Task: estimate the HSE06@PBE result for AlAgSeTe (space group Cc) (-1.2% biaxial strain parallel to (001)).
Answer: calculated band gap 1.94 eV

Task: estimate the MACE-MPA-0 (machine-learned potential) result for As (space group Pm-3m).
Answer: bulk modulus 84 GPa
In experiments on As (R-3m), the bulk modulus is 41.2 GPa (single crystal, single-crystal X-ray diffraction in helium at room temperature).

Task: estimate the PBE+U result for NiAs2O4 (space group P42/mbc).
Answer: volume 14.4 Å³/atom

Task: estimate the PBE0@PBE result for MgCaSrBaSi2O8 (space group P3m1).
Answer: calculated band gap 7.21 eV

Task: estimate the PBE result for ZnMgO2 (space group R-3m) (+2% uniaxial strain parallel to [1-100]).
Answer: lowest optical phonon at the zone centre (negative if imaginary) 146.3 cm⁻¹

Q: What does PBE give for GeSi2O6 (space group C2) (-2% biaxial strain in the (001) plane)?
A: The volume is 13.2 Å³/atom.

Q: What does PBEsol give for PbGeTi2O6 (space group P4/mmm)?
A: The hole mass (harmonic mean over directions) is 0.414 m_e, the shear modulus (Hill average) is 88.54 GPa, the Young's modulus (Hill average) is 230.4 GPa, the elastic constant C11 is 321.6 GPa and the elastic constant C12 is 134.5 GPa.

Task: estimate the PBE+U result for VFeOF5 (space group P31).
Answer: lattice constant a 5.315 Å and lattice constant c 13.42 Å

Task: estimate the HSE06@PBE result for Cd2SSe (space group Cm) (Cm chemical order, 44% hetero-pairs).
Answer: calculated band gap 1.53 eV

Task: estimate the LDA result for CaCd2AsBi (space group P3m1).
Answer: formation energy -0.47 eV/atom

Task: estimate the PBEsol result for hcp magnesium metal (space group P63/mmc) (+1% biaxial strain parallel to (0001)).
Answer: lowest optical phonon at the zone centre (negative if imaginary) 132.6 cm⁻¹

Task: estimate the r²SCAN result for AuTe2I (space group Pmma) (-2.4% uniaxial strain parallel to [010]).
Answer: energy relative to the unstrained cell 4.400 meV/atom and uniaxial stress, positive in tension -1.875 GPa